Simulation summary

Calculations on the Y-Ni-Ir compound YNi2Ir3 (P6/mmm, no. 191) with r2SCAN yield a net magnetic moment of 0.00 μB/atom.
Calculations on delafossite AgRhO2 (R-3m) with r2SCAN yield a formation energy of -0.72 eV/atom.
Calculations on a TlBaOBr(110) slab (Pmmn, no. 59) with rev-vdW-DF2 (remark: perhaps lowered by a distortion) yield a surface energy of 0.15 J/m2.
Calculations on the (103) surface plane of thorium platinum tin germanide Th2PtSnGe2 (Imm2, no. 44) with r2SCAN+rVV10 yield a surface energy of 1.14 J/m2.
Calculations on sodium bismuthate(V) (C2/m, no. 12) with r2SCAN+rVV10 yield a formation energy of -1.28 eV/atom.
Calculations on scandium oxyiodide (P4/nmm, no. 129) with r2SCAN+rVV10 yield a density of 4.99 g/cm³, an energy above competing phases of 38 meV/atom and a cohesive energy of 5.64 eV/atom.
With PBE, we obtain for the (0001) surface plane of La-Y compound LaY (P-6m2, no. 187) a surface energy of 0.81 J/m2.
With PBE, we obtain for the (010) surface plane of Th-Ga compound ThGa (Cmcm, no. 63) a surface energy of 0.95 J/m2.
Calculations on the Zr-Nb-Sn compound ZrNbSn (I4/mmm, no. 139) with r2SCAN yield a computed band gap of 0.00 eV.
Calculations on ThCo (Cmcm) with r2SCAN+rVV10 yield a volume of 20.1 Å³/atom. Experiment gives it a volume of 21.16 Å³/atom (diffraction).
With VASP (PBEsol with hybrid band edges), we obtain for GaAs incorporating 42% GaP and 10^19.3 zinc atoms per cm³, grown at 1000 °C with anion share 0.6 under a hydrogen pressure of 10^−1 bar and subsequently heat-treated at 475 °C (remark: in holes, at the solubility limit) a log10 of the doping limit per cm³ of 19.74.
Calculations on the cesium lead lanthanum fluoride CsPb4LaF12 (C2/m, no. 12) with r2SCAN yield a net magnetic moment of 0.00 μB/atom.
Calculations on chalcopyrite zinc tin phosphide with r2SCAN+rVV10 yield a volume of 22.4 Å³/atom.
With r2SCAN, we obtain for the (101) surface of RaAl2Ge2 (P4/nmm) a work function of 2.62 eV.
With our DFT code (PBE, 216 sites) and PyCCE, we obtain for NV (charge state −1) in diamond with a C-13 isotope fraction of 3.5% under an applied strain of (−2, 0, 0)% a contact coupling a of ¹³C at C1 of 129 MHz, a nuclear memories per centre of 1.22, a Ramsey time T2* of 0.440 µs and a Hahn-echo time T2 of 0.281 ms.
With r2SCAN, we obtain for PbAl12O19 (P63/mmc) a volume of 9.2 Å³/atom.
Calculations on Sn in strained Al38Ga8In2N48 (ε = −2%) with HSE (32% exact exchange) yield an energy over the unstrained binaries of 72 meV per cation.
With r2SCAN+rVV10, we obtain for HgZnSeS (P3m1, no. 156) a formation energy of -0.53 eV/atom.
Calculations on a neutral S vacancy in La3AsS3 (C2) with r2SCAN+rVV10 yield an energy of a vacancy of the most electronegative element of 4.44 eV and a change of the net moment by a vacancy of 0.00 μB.
Calculations on NiV3S6 (P-1) with r2SCAN yield a formation energy of -1.01 eV/atom.
Calculations on interstitial H in OsIr3Al4 (I4/mmm) with r2SCAN yield a binding energy of one added H atom of -1.07 eV, a volume that one added H atom takes up of 3.5 Å³ and a change of the cell's net moment with one H atom added of 0.00 μB.
With r2SCAN+rVV10, we obtain for the cesium calcium telluride Cs2CaTe2 (P-3m1, no. 164) a computed band gap of 2.05 eV.
Calculations on RhSbF8 (C2/m, no. 12) with r2SCAN+rVV10 yield a net magnetic moment of 0.00 μB/atom.
Calculations on the H_i defect in lutetium cobalt silicide LuCoSi3 (I4mm, no. 107) with r2SCAN yield a binding energy of one added H atom of -0.75 eV, a volume that one added H atom takes up of 2.8 Å³ and a change of the cell's net moment with one H atom added of 0.00 μB.